B<sub>2</sub>Co<sub>2</sub>La (I4/mmm); GGA-PBE; formation enthalpy: -0.48 eV per atom
Ba2TiO4 (Cmcm); r2SCAN meta-GGA; formation enthalpy: -3.23 eV per atom; vs experiment: Ba2TiO4 (P21/c): formation enthalpy -2243 kJ/mol
VMo2C2 (Cmc21); r2SCAN meta-GGA; B<sub>0</sub>: 284 GPa
MnO<sub>6</sub>Pb<sub>2</sub>Tc (P6<sub>3</sub>mc); r²SCAN+rVV10; site magnetic moment (max.): 2.27 μB; magnetic polarization J: 0.00 T
FeVMoO7 (Cc); r²SCAN+U; total magnetic moment per atom: 0.00 μ_B/atom
K6VSbTe3 (P63mc); r2SCAN meta-GGA; V/N: 40.1 A^3/atom
B<sub>4</sub>FeSc (Pbam); r2SCAN meta-GGA; formation enthalpy: -0.64 eV per atom
B<sub>10</sub>Pb<sub>2</sub>U<sub>7</sub> (P-3m1); GGA-PBE; calculated band-gap energy: 0.00 eV
Cu3SiS4 (Pmn21); GGA-PBE; calculated band-gap energy: 0.00 eV
Mn2Ni4ZnAl (P4/mmm); r2SCAN meta-GGA; site magnetic moment (max.): 3.68 μB; magnetic polarization J: 1.22 T; Fermi-level spin polarization magnitude: 46 %; E(lowest non-FM order) − E(FM): 64 meV per magnetic atom
Mg9Tl2Pb2 (P4/mmm); r2SCAN meta-GGA; V/N: 25.1 A^3/atom
CrMnO<sub>6</sub>V (P-1), element: Li; r²SCAN+U; calculated E<sub>g</sub> after Li filling: 1.17 eV
dicalcium ferrite (P2<sub>1</sub>/m); r²SCAN+U; formation enthalpy: -2.37 eV per atom; vs experiment: Ca2Fe2O5 (Pnma): formation enthalpy -2124.2 kJ/mol (298 K)
CrLiN<sub>2</sub> (I-42d); r2SCAN meta-GGA; theoretical density: 3.31 g/cm^3; signed distance to the hull of all other phases (positive above): 128 meV/atom; cohesion energy: 4.26 eV per atom; density of states at the Fermi level: 0.23 per eV per atom
Fe<sub>3</sub>MoO<sub>8</sub>Zn<sub>2</sub> (R-3m); r²SCAN+U; site magnetic moment (max.): 4.00 μB; magnetic polarization J: 0.90 T; E(lowest non-FM order) − E(FM): -80 meV per magnetic atom
CsF<sub>7</sub>Se (R3); r2SCAN meta-GGA; total magnetic moment per atom: 0.00 μ_B/atom